At the r²SCAN level, Bi10Ra8O27 (space group R-3) shows an average volume per atom of 17.1 Å³/atom.
When Si3N4 (P31c) is measured, the thermal conductivity is 59 W/(m K) (300 K). According to Boltzmann equation in PBEsol, α-Si3N4 (temperature: 300) has a directionally averaged lattice thermal conductivity κ_l at 300 K from the phonon BTE with PBEsol force constants of 119.79 W/(m K), a smallest eigenvalue of κ_lat (PBEsol, phonon BTE, T = 300 K) of 108.28 W/(m K), a ratio of κ_ph in the most conductive direction to that in the least conductive (300 K, Boltzmann equation, PBEsol) of 1.32, a mean relative phonon linewidth at 300 K (BTE, PBEsol) of 0.21 % and a ratio of off-diagonal to total phonon thermal conductivity at 300 K in a PBEsol BTE calculation of 0.43 %.
At the HSE level, SrSb (space group P-62m) (temperature: 300) (remark: k-mesh untested) shows a κ_L along the highest-κ_L direction (BTE, HSE06, 300 K) of 2.68 W/(m K), a κ_L,avg (300 K, isotopically pure, BTE, HSE06) of 2.61 W/(m K), a lattice contribution to the a-axis thermal conductivity at 300 K (HSE06 + BTE) of 2.57 W/(m K), a BTE-calculated LTC along the b axis at 300 K using HSE06 of 2.57 W/(m K) and a κ_L along c at 300 K (HSE06, phonon BTE) of 2.68 W/(m K).
At the Boltzmann equation in r²SCAN, with Sr's mass set to 40 level, alpha-Al2SrO4 (temperature: 300, mass of: Sr, mass: 40.0) shows a relative coherence contribution to the lattice thermal conductivity at 300 K (BTE, r2SCAN, one element's mass changed) of 21.49 %, a relative weight of four-phonon processes in the scattering of heat-conducting phonons at 300 K after changing the mass of one atomic species (r2SCAN Boltzmann transport) of 10.7 %, a Λ_50 at 300 K (phonon BTE, r2SCAN, mass of one element changed) of 30.1 nm, a κ_ph,a (300 K, r2SCAN BTE, modified mass for one atomic species) of 3.30 W/(m K), a r2SCAN lattice thermal conductivity κ_lat in the b direction at 300 K from the Boltzmann transport equation with one element's mass altered of 2.78 W/(m K) and a phonon thermal conductivity in the c direction at 300 K from the BTE with r2SCAN force constants and one element assigned a different mass of 3.01 W/(m K).
At the r²SCAN+rVV10 level, Bi2Ba (space group P2_1/m) shows a bulk elastic modulus of 32 GPa.
At the r²SCAN+rVV10 level, an In4As3S(1 0 1) slab (space group I-42m) shows an E_vac − E_F of 4.25 eV.
Measurements on LaZn (Pm-3m) find a formation enthalpy of -59.99 kJ/mol (powder, 298 K, solution calorimetry in liquid tin). According to r²SCAN+rVV10, CsCl-type LaZn (space group Pm-3m) has a heat of formation of -0.32 eV/atom.
At the r²SCAN level, AgBSe2 (space group I-42d) shows an average volume per atom of 19.1 Å³/atom.
According to r²SCAN, AuK3Te (space group Pnma) has a total magnetic moment per atom of 0.00 Bohr magnetons per atom.
At the r²SCAN level, a CoCu2YBa2O7(1 0 0) slab (space group Ima2) shows a surface energy of 1.09 J m-2.
At the r²SCAN level, BaBS3 (space group P2_1/c) shows a bulk elastic modulus of 23 GPa.
According to r²SCAN+rVV10, Hg3ZnTe4 (space group I-42m) has a ρ_calc of 7.43 g/cm³, an E_hull (compound itself excluded from the hull) of 4 meV atom⁻¹ and an atomization energy per atom of 1.99 eV/atom.
At the r²SCAN+rVV10 level, Bi3TeSe6 (space group P21/m) shows a heat of formation of -0.26 eV/atom.
According to r²SCAN, a CoSc3Si2(1 0 2) slab (space group Pnma) has a surface energy of 1.46 J m-2.
According to r²SCAN+rVV10, ZnPt2Ca2 (space group Immm) has a ρ_calc of 8.64 g/cm³, an E_hull (compound itself excluded from the hull) of -31 meV atom⁻¹, an atomization energy per atom of 4.59 eV/atom and a density of states at the Fermi level of 0.40 per eV per atom.
At the r²SCAN+rVV10, harmonic level, CuSn2Sb3 (space group Cc) shows a lowest r2SCAN phonon frequency at zone-boundary points q = G/2 (negative if imaginary) of 29 cm⁻¹, a r2SCAN maximum zone-center phonon frequency without the nonanalytic correction of 214 cm⁻¹, a lowest zone-centre optical mode frequency calculated with r2SCAN (negative if imaginary) of 34 cm⁻¹, a r2SCAN phonon frequency averaged over all modes of 125 cm⁻¹, a zero-point energy E_ZP from r2SCAN phonons of 23.3 meV atom⁻¹ and a high-to-low edge ratio of the lowest-lying vibrational band gap at the r2SCAN level (1 if no gap opens) of 1.